## ordered Mo2.5W0.5Re (space group P-4m2)
GGA-PBEsol results
volume: 15.4 Å³ per atom

## TiPdAlAs(100) (space group Pmn2_1), slab thickness = 3.6 Å
GGA-PBE results
ionization potential: 4.25 eV

## Al5GaN6 (space group P31m)
PET-MAD-S 1.6 (machine-learned potential) results
energy of formation: -1.49 eV per atom

## ilmenite NiTiO3 (space group R-3), Fe-on-Ni substitution (Fe_Ni), doped with 12.5% iron
r2SCAN+rVV10 results
remark: not the ground state
computed widest gap near the Fermi level: 1.533 eV
computed gap between filled and empty levels: 0.369 eV

## Ni(311), slab thickness = 11.4 Å
GGA-PBE results
density of states within about 0.2 eV of the Fermi level: 1.591 states/eV per atom
spin polarisation near the Fermi level: -79.84 %
largest spin moment on one atom: 0.735 μB

## As, ultrathin sheet, at an in-plane biaxial strain of +2%
HSE06+D3(BJ) results
electron affinity: 3.73 eV

## Hf3S5Te, Bi-on-Te substitution (Bi_Te) in a sheet, 1 out of 4
SevenNet-l3i5 (machine-learned potential) results
substitution energy: 1.81 eV

## ZrTiN2 (space group P4/mmm), neutral Ti vacancy, 32-atom cell
GGA-PBE results
density of states within about 0.4 eV of the Fermi level: 0.415 states/eV per atom

## rock-salt LaSe (space group Fm-3m), (110) surface, 6.3 Å film
GGA-PBE results
remark: doubtful: it includes the strain energy of another functional's geometry
surface energy: 0.80 J/m²

## ordered Si0.5Ge0.5 (space group P1), Al-on-Si substitution (Al_Si) (site 3 of 6), 1 out of 12
GGA-PBEsol results
remark: doubtful: it includes the strain energy of another functional's geometry
substitution energy: 0.68 eV

## Ti3WAl8 (space group Amm2), Zr-on-Ti substitution (Zr_Ti) (site 2 of 3), 1 out of 9
GGA-PBE results
density of states within about 0.4 eV of the Fermi level: 0.511 states/eV per atom

## matlockite-type BaFI (space group P4/nmm), neutral F vacancy, 24-atom cell, from the pure elements
SevenNet-0 (machine-learned potential) results
remark: doubtful: it relaxed to a cell whose proportions differ from the given one's by over 8%
defect formation energy: 4.90 eV

## ordered In0.25Al0.75(110) (space group Pmmm), slab thickness = 4.8 Å
DFT-LDA results
remark: doubtful: it includes the strain energy of another functional's geometry
surface energy: 0.81 J/m²

## tetragonal ZrO2(100), slab thickness = 3.6 Å
PET-OMat-S (machine-learned potential) results
surface energy: 0.81 J/m²
measured: ZrO2 (tetragonal, P42/nmc): mean surface energy = 0.9 J/m² (nanostructure, surface enthalpy, nanocrystalline samples, area from XRD crystallite size, oxide melt solution calorimetry)

## ordered W0.5Mo0.5Se2 (space group P-6m2), neutral W antisite on the Se site (W_Se) (next to 3 W), 24-atom simulation cell, with respect to the elemental phases
PET-OMat-S (machine-learned potential) results
remark: doubtful: it includes the strain energy of another functional's geometry
defect formation energy: 5.15 eV

## KAlGeO4 (space group P31c), vanadium-on-Ge substitution, 1 out of 6
DFT-LDA results
net spin moment of the cell: 1 μB
largest spin moment on one atom: 0.958 μB

## ordered Sn0.5Ge1.5SiN4 (space group Pm), neutral N monovacancy (V_N) (site 1 of 8), 28-atom supercell
GGA-PBEsol results
computed widest gap near the Fermi level: 0.803 eV
computed gap between filled and empty levels: 0.000 eV

## ordered AlP0.5As0.5(100) (space group Pmn2_1), slab thickness = 9.9 Å
DFT-LDA results
ionization potential: 5.69 eV

## LaThRu6B4 (space group P6/mmm)
GGA-PBEsol results
density of states within about 0.4 eV of the Fermi level: 0.691 states/eV per atom
shear modulus (Hill average): 104.8 GPa
Young's modulus (Hill average): 274.4 GPa
elastic constant C11: 400.9 GPa
elastic constant C12: 178.2 GPa
elastic constant C13: 156.1 GPa

## 2H-SnS2
HSE results
computed band gap: 2.12 eV
measured: band gap = 2.21 eV (CdI2 type, indirect, optical absorption)

## ordered Na0.5Li0.5Ta0.5Nb0.5O3 (space group R3)
GGA-PBE results
volume: 11.7 Å³ per atom

## GeO2, (101) film, about 7 Å thick
DFT-LDA results
ionization potential: 7.53 eV

## Sc4AlInN6 (space group Pmmn), (010) surface, 4.7 Å film
optB88-vdW results
remark: doubtful: it includes the strain energy of another functional's geometry
surface energy: 3.11 J/m²

## Co3NiSi8 (space group Cmmm), Fe-on-Co substitution (Fe_Co) (site 1 of 2), 1 out of 6
r²SCAN results
density of states within about 0.4 eV of the Fermi level: 0.308 states/eV per atom

## ordered MoS1.5Se0.5, ultrathin sheet
GGA-PBEsol results
computed band gap: 1.73 eV

## ordered Sn0.5Ge0.5S (space group Pmc2_1), ultrathin sheet, 3 monolayers
rVV10 results
mean distance to the nearest neighbour: 2.534 Å
height between the outermost atoms: 13.89 Å
mean spacing of the layers: 5.555 Å

## RuAl2 (space group I4/mmm), Au-on-Ru substitution (Au_Ru), 1 out of 9
r2SCAN+rVV10 results
remark: doubtful: it includes the strain energy of another functional's geometry
substitution energy: 2.26 eV

## InBr (space group Cmcm)
GGA-PBE results
volume: 34.2 Å³ per atom
measured: volume = 32.67 Å³/atom (diffraction)

## MgO, neutral O monovacancy (V_O), 54-atom supercell, Mg-rich conditions
PW91 results
remark: doubtful: it includes the strain energy of another functional's geometry
defect formation energy: 1.30 eV

## AgInS2 (space group Pna21), (010) surface, 4.1 Å film
GGA-PBEsol results
surface energy: 0.37 J/m²

## Pt2Sn3(0001) (space group P6_3/mmc), slab thickness = 19.5 Å
PW91 results
density of states within about 0.2 eV of the Fermi level: 0.397 states/eV per atom

## Ge5SiAsP5, sheet
DFT-LDA results
remark: doubtful
electron affinity: 4.46 eV